Simulation summary

hexagonal CoGe (P6₃/mmc), wurtzite input cell by HSE12s -> calculated E_g 0.00 eV [expt.: CoGe (P213): band gap = 0 eV (metallic, no gap)]